At the r²SCAN level, rhombohedral calcium titanium trioxide (R3̄c) shows a theoretical bandgap energy of 2.8 eV. In the lab, CaTiO3 (Pnma) shows a band gap of 3.24 eV (powder, diffuse reflectance).
According to r²SCAN, Yb2PdGe6 (Amm2) has a theoretical bandgap energy of 0.0 eV.
At the HSE06 level, tetragonal Ba₂CaPd₃Sb₄ (P4̄m2) shows a theoretical bandgap energy of 0.0 eV.
At the HSE06 level, triclinic C₁₄H₂₀N₂O₁₀ (P1̄) shows a theoretical bandgap energy of 3.7 eV.
At the HSE06 level, rhombohedral Ca₂NiTiO₆ (R3̄) shows a theoretical bandgap energy of 2.1 eV.
At the HSE06 level, rhombohedral La₂NiRuO₆ (R3̄) shows a theoretical bandgap energy of 1.9 eV.
According to HSE06, monoclinic CsCrSnS₄ (Pm) has a theoretical bandgap energy of 2.0 eV.
According to r2SCAN+rVV10, orthorhombic Sr₅CaAs₄ (Immm) has a theoretical bandgap energy of 0.0 eV.
At the HSE06 level, triclinic MnGa₂SeS₃ (P1) shows a theoretical bandgap energy of 3.2 eV.
At the HSE06 level, monoclinic Tl₂Hg₂UI₆ (C2/m) shows a theoretical bandgap energy of 1.7 eV.
At the HSE06 level, Ta2CTeSe (P3m1) shows a theoretical bandgap energy of 0.0 eV.
At the HSE06 level, trigonal CeGdNi₂As₂ (P3̄m1) shows a theoretical bandgap energy of 0.0 eV.
At the HSE06 level, tetragonal Cs₂CdPdF₆ (I4/mmm) shows a theoretical bandgap energy of 3.2 eV.
At the r²SCAN level, tetragonal Sr₂Pd₄Ga₃Sn (P4̄m2) shows a theoretical bandgap energy of 0.0 eV.
According to HSE06, triclinic SrAgW₂O₈ (P1̄) has a theoretical bandgap energy of 1.6 eV.
At the r²SCAN level, YScSe2 (R3m) shows a theoretical bandgap energy of 0.0 eV.
According to HSE06, orthorhombic KPtPaSe₃ (Cmcm) has a theoretical bandgap energy of 1.3 eV.
According to GW (G0W0@HSE06), In2GeSe (I-42d) has a theoretical bandgap energy of 0.6 eV.
According to HSE06, La3Te5 (P63/mcm) has a theoretical bandgap energy of 0.0 eV.
According to HSE06, SF6 (C2/m) has a theoretical bandgap energy of 9.2 eV.
At the HSE06 level, monoclinic NaZnF₄ (P2₁/c) shows a theoretical bandgap energy of 1.9 eV.
At the HSE06 level, monoclinic TlBiW₂O₈ (C2/c) shows a theoretical bandgap energy of 3.8 eV.
At the HSE06 level, Ca3NbO6 (P21/c) shows a theoretical bandgap energy of 0.2 eV.
At the HSE06 level, MnGa2AlS6 (C2/c) shows a theoretical bandgap energy of 0.9 eV.
According to r²SCAN, tetragonal La₂YIn₉ (P4/mmm) has a theoretical bandgap energy of 0.0 eV.
According to r²SCAN, orthorhombic Li₂PbTiO₄ (Pmn2₁) has a theoretical bandgap energy of 3.8 eV.
According to HSE06, rhombohedral Cs₂UTe₃O₁₂ (R3̄m) has a theoretical bandgap energy of 0.0 eV.
According to HSE06, orthorhombic Sm₃SbO₇ (Cmcm) (remark: 4f levels left out) has a theoretical bandgap energy of 4.5 eV.
At the r2SCAN+U level, monoclinic SrPuO₂Br (P2₁/m) shows a theoretical bandgap energy of 1.4 eV.
According to HSE06, orthorhombic CsAgNpSe₃ (Cmcm) has a theoretical bandgap energy of 1.6 eV.
According to GW (G0W0@r2SCAN), cubic magnesium ferrite (Fd3̄m) has a theoretical bandgap energy of 2.6 eV.
At the HSE06 level, Ba4PbTi3O12 (Im-3m) shows a theoretical bandgap energy of 2.9 eV.